DFT results

We ran HISS on ZrTe in P-6m2 and found that its cell volume per atom is 23.6 Å³/atom. Measurements on ZrTe (P-6m2) find a volume of 23.68 Å³/atom (diffraction).
When SnPb2Br6 in R-3m is calculated with r2SCAN+rVV10, the formation energy is -1.15 eV per atom.
When PtAuMoTa in Pmmm is calculated with MN12-SX, the DOS within ~0.2 eV of E_F is 0.480 states/eV per atom and the average electron speed at the Fermi level is 5.363 10⁵ m/s.
When In2Pd2Sc in P-3m1 is calculated with PBEsol, the compression modulus is 110 GPa.
When BaGa2Se2Te2 in Cccm is calculated with PBEsol, the compression modulus is 27 GPa.
We ran HSE06 on β-MoZnO4 (-3% biaxial strain in the (100) plane) and found that its softest optical mode frequency at q = 0 (negative if unstable) is 95.09 1/cm.
We ran LDA on Ta3MgC in Pm-3m and found that its Poisson's ratio (Hill) is 0.443, its isotropic aggregate V_P is 4.412 km s⁻¹, its shear sound speed (polycrystalline) is 1.409 km s⁻¹ and its elastic Debye temperature θ_D is 191.0 K.
When TeO3 in R-3c is calculated with DD-RSH-CAM, the calculated E_g (direct) is 3.945 eV.
When Zn2GeSiSb2As2 in C2 is calculated with r2SCAN (remark: doubtful: the gap is so narrow that the bands may be inverted), the conduction-band effective mass is 0.14 mₑ.
When ordered SnPbS0.5TeSe0.5 in Pm is calculated with rVV10, the softest optical mode frequency at q = 0 (negative if unstable) is 15.27 1/cm.
When CsLaIn2I6 in R3 (-0.8% biaxial strain in the (0001) plane) is calculated with PBEsol (remark: without LO-TO splitting), the highest Γ-point phonon frequency is 131 1/cm.
When As2S2Se in R-3m (on the lattice of Sb2S2Se) is calculated with HSE06+D3, the mean nearest-neighbour (NN) spacing is 2.617 Å and the average distance from the As site to its 6 nearest neighbors is 2.701 Å.
We ran r2SCAN on tetragonal HfO2 and found that its lattice parameter a is 3.561 Å, its cell parameter along the c axis is 5.173 Å, its ρ_calc is 10.66 g/cm³, its mean nearest-neighbour (NN) spacing is 2.051 Å, its distance from hafnium to the closest atom in its first coordination shell is 2.051 Å and its maximum first-shell Hf–neighbour separation r_max is 2.051 Å. Measurements on HfO2 (tetragonal, P42/nmc) find a density of 10010 kg/m³.
We ran MS-B86bl on VFe in Pm-3m (remark: doubtful) and found that its net magnetization is 0.39 μB per atom. In the lab, it shows a saturation moment per atom of 0.49 μB (CuZn type, 0 K, ordered state).
When ZnRbP in P-6m2 is calculated with HSE06, the calculated VBM–CBM gap is 1.35 eV.
We ran HSE06 on SrH2CdO2Cl2 in P3m1 (remark: without LO-TO splitting) and found that its highest Γ-point phonon frequency is 3818 1/cm.